Measurements on undoped Cu2O (cuprite, Pn-3m) find a band gap of 2.17 eV.
Q: What does WC give for Hg on the Cu site (Hg_Cu) in cubic Cu2O in Pn-3m (substitution level 1/16)?
A: The calculated maximum bandgap in the neighbourhood of the Fermi energy is 0.299 eV and the calculated energy of the lowest unoccupied state relative to the highest occupied state is 0.000 eV.

Task: estimate the PBEsol result for Sb on a lattice site (Sb_Te) (site 2 of 2) in monoclinic Te in C2 (1-in-24 doping, with +1.5% equibiaxial strain parallel to (11-20)) (remark: doubtful: it includes the strain energy of another functional's geometry).
Answer: substitutional energy 0.14 eV

Task: estimate the WC result for the (10-10) surface of NbMo2 in P-3m1 (11.6 Å film).
Answer: DOS within ~0.2 eV of EF 0.775 states/eV per atom

Task: estimate the SevenNet-0 (machine-learned potential) result for monoclinic Sc2GaPO7 in Cm.
Answer: formation energy per atom -2.81 eV atom⁻¹

Q: What does PET-MAD-S 1.6 (machine-learned potential) give for the monoclinic ordered Zr0.5Ti0.5Si0.5Ge0.5(0 1 0) surface in P2_1/m (7.4 Å thick film)?
A: The specific surface energy is 1.81 J/m^2.

Task: estimate the PBE result for Ag2In2SeS3 in C2 (remark: doubtful: the gap is so narrow that the bands may be inverted).
Answer: conduction-band effective mass 0.06 m₀

When CuO (tenorite, C2/c) is measured, the work function is 5.3 eV.
Task: estimate the PBE+D3(BJ) result for the tetragonal CuO(1 0 1) surface in P4_2/mmc (5.0 Å thick film).
Answer: E_vac − EF 5.66 eV

Q: What does LDA give for the neutral Ge vacancy (V_Ge) (next to 1 Ge and 3 Sn) in trigonal ordered Sn0.125Si0.375Ge0.5 in P3m1 (32-atom cell, μi = μi(pure element))?
A: The defect formation energy is 1.05 eV.

Task: estimate the LDA result for the tetragonal CsPbBr3(1 0 0) surface in I4/mcm (7.9 Å thick film).
Answer: average nearest-neighbour interatomic distance 2.952 Å, vertical distance between the film's topmost and bottommost nuclei 6.651 Å and minimum distance between any two atoms 2.743 Å

Q: What does PBEsol give for hexagonal CeNiAs in P6_3/mmc?
A: The length of lattice vector a is 4.039 Å, the unit-cell parameter c is 7.868 Å, the density ρ is 8.180 g/cm^3, the average nearest-neighbour interatomic distance is 2.571 Å and the minimum distance between any two atoms is 2.332 Å.

Q: What does LDA give for a sheet of GeBiSbTe4 in R3m (2 layers)?
A: The cleavage energy Ecl is 0.38 J/m^2.

Q: What does LDA give for the orthorhombic ordered InSe0.5S0.5(1 0 0) surface in Pmn2_1 (6.1 Å thick film)?
A: The electron affinity χ is 4.83 eV.

Task: estimate the PBE result for the monoclinic Cu2GeS3(0 1 0) surface (17.0 Å thick film).
Answer: ionisation energy 5.04 eV

Q: What does PET-MAD-S 1.6 (machine-learned potential) give for Cl on the Se site (Cl_Se) (next to 3 Pt) in trigonal SnPtSe4 in P-3m1 (substitution level 1/16) (remark: doubtful: it includes the strain energy of another functional's geometry)?
A: The substitutional energy is 0.35 eV.

Q: What does PBE give for the fcc Cu(1 1 1) surface (10.3 Å thick film)?
A: The DOS within ~0.2 eV of EF is 0.313 states/eV per atom.

Measurements on La2O3 (P-3m1) find an electron affinity of 1.9 eV.
Q: What does PBEsol give for the A-type La2O3(0001) surface (18.1 Å thick film)?
A: The electron affinity χ is 1.61 eV.